| crystal | space group | system | measured | method | remark | result |
|---|---|---|---|---|---|---|
| W2MoS6 | P3m1 | +1.5% biaxial strain in the (0001) plane | - | PET-MAD-S 1.6+D3(BJ) (machine-learned potential) | - | energy relative to the unstrained structure 7.909 meV/atom; mean in-plane stress σ∥ (positive = tensile) 4.635 GPa |
| AlGe2TaO6 | Fm-3m | at 6 GPa | - | DFT-PBE | - | calculated bandgap 2.03 eV |
| SnGe2SiO8 | Pmmm, orthorhombic | -1.5% (001) biaxial strain | - | PBE0@PBE | - | calculated minimum vertical band gap 4.310 eV |
| paraelectric lithium niobate | - | -1% (0001) biaxial strain | unstrained LiNbO3 (R-3c): volume 10.29 Å³/atom (diffraction) | DFT-PBE | - | average volume per atom 10.7 Å³/atom |
| magnesium sulfide | P63mc, hexagonal | +2% (0001) biaxial strain | - | DFT (LDA) | - | calculated minimum vertical band gap 3.117 eV |
| BaSrZr2O6 | Fm-3m | - | - | DFT-PBEsol | - | calculated bandgap 3.23 eV |
| ScBN2 | P3m1, trigonal | - | - | rev-vdW-DF2 | - | electron band mass 1.01 m_0 |
| ordered Ta0.5Nb0.5Cl4 | P422, tetragonal | - | - | PET-OMat-S (machine-learned potential) | without LO-TO splitting | highest optical phonon frequency at Γ 343 1/cm |
| TaNbMo2Ir4Si4 | Pm | - | - | DFT-PBEsol | - | net magnetic moment μ 0.07 μB/atom |
| magnesium zirconium titanium sulfide Mg2ZrTiS6 | R3, rhombohedral | -1% uniaxial strain parallel to [11-20] | - | PET-OMAD-S (machine-learned potential) | - | average volume per atom 19.6 Å³/atom |
| barium strontium hafnium oxide BaSrHf2O6 | Imm2, orthorhombic | - | - | DFT-PBE | - | formation energy -3.40 eV per atom |
| strontium lead oxide SrPbO2 | Pma2, orthorhombic | - | - | DFT-PBEsol | without LO-TO splitting | highest optical phonon frequency at Γ 327 1/cm |
| TiSn2S4Se2 | P-3m1, trigonal | - | - | PBE+D3(BJ) | - | average volume per atom 22.1 Å³/atom |
| Ru5Ir intermetallic | P-6m2, hexagonal | +2.4% uniaxial strain parallel to [1-100] | - | DFT-PBEsol | - | average volume per atom 13.6 Å³/atom |
| ordered Hg0.25Zn0.75Te | P3m1, trigonal | -1.5% (11-20) biaxial strain | - | DFT-PBEsol | - | hole effective mass mh* harmonically averaged over directions 0.150 m_0; energy relative to the unstrained structure 3.981 meV/atom; mean in-plane stress σ∥ (positive = tensile) -1.254 GPa |
| zirconium vanadium carbide ZrVC2 | C2/m, monoclinic | -0.8% uniaxial strain parallel to [100] | - | DFT-PBE | - | average volume per atom 11.0 Å³/atom |
| α-NiS | P63/mmc | - | volume 13.60 Å³/atom (diffraction) | PBE+D2 | - | average volume per atom 13.0 Å³/atom |
| zinc blende beryllium selenide | F-43m, cubic | - | - | MACE-MPA-0 (machine-learned potential) | - | average volume per atom 17.8 Å³/atom |
| tantalum pentoxide | Pmmn, orthorhombic | -1.5% uniaxial strain parallel to [001] | unstrained Ta2O5 (Pmmm): volume 12.73 Å³/atom (diffraction) | PET-OMAD-S (machine-learned potential) | - | average volume per atom 13.6 Å³/atom |
| ordered Hf0.25Ti0.75N | Cmmm, orthorhombic | +3% (100) biaxial strain | - | GFN1-xTB (tight binding) | - | average volume per atom 9.7 Å³/atom |
| InAlAsSb | Pmm2, orthorhombic | at the lattice parameters of InGaAsSb | - | PET-OMat-S (machine-learned potential) | - | bulk modulus B 48 GPa |
| lanthanum dititanate pyrochlore | - | +3% (110) biaxial strain, out-of-plane dimension fixed | unstrained La2Ti2O7 (monoclinic perovskite, P21): band gap 3.8 eV | DFT-r2SCAN | - | calculated minimum vertical band gap 3.075 eV |
| vanadium niobium oxide VNbO4 | Cmmm, orthorhombic | +3% (001) biaxial strain | - | DFT-r2SCAN | - | average volume per atom 11.5 Å³/atom |
| LuScSi2O7 | C2, monoclinic | +1.2% (100) biaxial strain | - | DFT-PBEsol | - | first-shell Sc bond distance (max.) 2.135 Å; out-of-plane strain normal to (100) -1.018 % |